DFT results

According to DFT (r2SCAN), monoclinic ordered In₀.₂₅Ga₀.₃₇₅Al₀.₃₇₅N [Pm, monoclinic] (ordered Pm structure with 67% unlike-atom pairs) has a mean atomic volume of 12.0 A^3/atom.
According to AM05, hcp Cd [P63/mmc] has a mean atomic volume of 21.2 A^3/atom. When it is measured, the volume is 21.59 Å³/atom (diffraction).
At the bond-order (force field) level, orthorhombic Cd₃Se₂Te [Cmc2₁, orthorhombic] shows a mean atomic volume of 29.6 A^3/atom.
At the DFT (LDA) level, tetragonal CeRuPO [P4/nmm, tetragonal] shows a magnetic moment per atom of 0.12 Bohr magnetons per atom. Experimentally, it has a saturation moment per atom of 0.1075 μB (tetragonal ZrCuSiAs type, single crystal, along c, 2 K, SQUID magnetization).
At the PET-OMat-S (machine-learned potential) level, LiSbSe2 [Pmmn] shows a mean atomic volume of 23.6 A^3/atom.
According to HSE06@PBE, trigonal Mg₅ZnO₆ [P31m, trigonal] (ε_biax = +3% in the (10-10) plane) has a calculated Eg^dir of 4.556 eV.
According to PBE+D3(BJ), tetragonal Bi₂OSBr₂ [P-4m2, tetragonal] has an average electron effective mass of 0.24 mₑ.
At the PBE+U level, CsCrMo2O8 [P-3m1] shows a magnetic moment per atom of 0.25 Bohr magnetons per atom.
According to DFT-PBEsol, monoclinic ordered Hf₀.₂₅Ti₀.₇₅Si [Pm, monoclinic] has a DOS within ~0.2 eV of EF of 0.290 states/eV per atom.
According to PET-OMAD-S (machine-learned potential), hexagonal copper(I) gallium oxide [P6₃/mmc, hexagonal] (in the CuInO₂ lattice) (remark: without LO-TO splitting) has a highest Γ-point phonon frequency of 586 cm^-1. Experimentally, unstrained CuGaO2 (rhombohedral delafossite, R-3m) has a highest zone-centre phonon of 729 cm⁻¹ (Raman spectroscopy).
According to DFT (r2SCAN), Cs2AuTlI6 [P4/mmm] (at 8 GPa) has a mean atomic volume of 34.8 A^3/atom.
At the DFT (LDA) level, tetragonal Sn₂SbNbO₆ [P4/mmm, tetragonal] (remark: doubtful: it includes the strain energy of another functional's geometry) shows a ΔHf of -1.72 eV atom⁻¹.
According to r²SCAN+D3(BJ), hexagonal ordered InTe₀.₅Se₀.₅ [P6₃mc, hexagonal] has a unit-cell parameter a of 4.172 angstrom, a c lattice constant of 17.42 angstrom, a ρ of 5.516 g/cm³ and a ⟨dNN⟩ of 2.742 angstrom.
According to PBE+D3(BJ), tetragonal SnMgO₂ [P4mm, tetragonal] has a mean atomic volume of 17.1 A^3/atom.
According to DFT-PBEsol, ReSb4 [P-1] (+1% biaxial strain in the (100) plane, other dimensions held) has a DOS within ~0.2 eV of EF of 0.387 states/eV per atom, an E(ε) − E(0) of 3.127 meV/atom and an avg. in-plane stress (+ = tension) of 1.811 GPa.
According to SCAN, rhombohedral RuRh [R-3m, rhombohedral] has a DOS within ~0.2 eV of EF of 0.921 states/eV per atom and a ⟨vF⟩ of 6.576 10⁵ m/s.
At the PBE+D3(BJ) level, trigonal ordered W₀.₅Mo₀.₅S₀.₂₅Se₁.₇₅ [P3m1, trigonal] (ε_biax = -2.4% in the (0001) plane) (remark: doubtful) shows a hole effective mass (harmonic mean over directions) of 0.737 mₑ.
At the CHGNet 0.3.0 (machine-learned potential) level, triclinic ordered Hf₀.₂₅Zr₀.₇₅S₂ [P1, triclinic] (uniaxial strain ε = -2.4% along [100]) shows a mean atomic volume of 20.5 A^3/atom.
At the DFT-PBE level, trigonal In₃AsSb₂ [P3m1, trigonal] shows a mean atomic volume of 34.2 A^3/atom.
According to DFT-PBEsol, ZnSnN2 [R3m] (at 9 GPa) has a ΔV/V of -5.455 %.
According to DFT-PBE, WTaSe3Te [Imm2] (remark: doubtful: it includes the strain energy of another functional's geometry) has a ΔHf of -0.53 eV atom⁻¹.
According to PET-MAD-S 1.6 (machine-learned potential), monoclinic In₂GaAl₃N₆ [Cm, monoclinic] has a ΔHf of -0.91 eV atom⁻¹.
At the HSEsol level, LuScSi2O7 [C2] shows a calculated bandgap of 6.63 eV.
At the DFT-PBE level, hexagonal Ti₃Si₃N₈ [P-6, hexagonal] shows a mean atomic volume of 12.4 A^3/atom.
According to DFT-PBEsol, fluorite-type Al₂Cu [Fm-3m, cubic] has a DOS within ~0.2 eV of EF of 0.281 states/eV per atom and a ⟨vF⟩ of 11.46 10⁵ m/s.
According to DFT-PBEsol, monoclinic Au₃Cu₅Sn₈ [Pm, monoclinic] has a unit-cell parameter a of 7.255 angstrom, a unit-cell parameter b of 4.215 angstrom, a c lattice constant of 10.39 angstrom, a ρ of 9.709 g/cm³, a ⟨dNN⟩ of 2.611 angstrom and a β (conventional cell) of 90.08 deg.
At the HSE06@PBE level, monoclinic PtBrCl [Cc, monoclinic] (ε_biax = +1% in the (010) plane) shows a calculated bandgap of 2.00 eV.
At the CHGNet 0.3.0 (machine-learned potential) level, hexagonal iron monosulfide [P6₃/mmc, hexagonal] shows a mean atomic volume of 12.1 A^3/atom. When it is measured, the volume is 14.47 Å³/atom (diffraction).
According to PET-OMat-S+D3(BJ) (machine-learned potential), an atomically thin sheet of ordered Bi₂Se₁.₅Te₁.₅ (in the Bi₄S₃Te₃ lattice) (remark: without LO-TO splitting) has a highest Γ-point phonon frequency of 183 cm^-1.
At the DFT (r2SCAN) level, monoclinic ordered CdS₀.₅Se₀.₅ [Cm, monoclinic] (ordered Cm structure with 44% unlike-atom pairs) shows a mean atomic volume of 27.2 A^3/atom.
At the DFT-PBEsol level, monoclinic ordered Hf₀.₅Zr₀.₅O₂ [Pc, monoclinic] shows a hole effective mass (harmonic mean over directions) of 1.931 mₑ.
According to DFT (LDA), trigonal titanium disulphide [P-3m1, trigonal] (ε_biax = +3% in the (0001) plane) has a ⟨vF⟩ of 2.859 10⁵ m/s, an E(ε) − E(0) of 16.46 meV/atom and an avg. in-plane stress (+ = tension) of 4.923 GPa.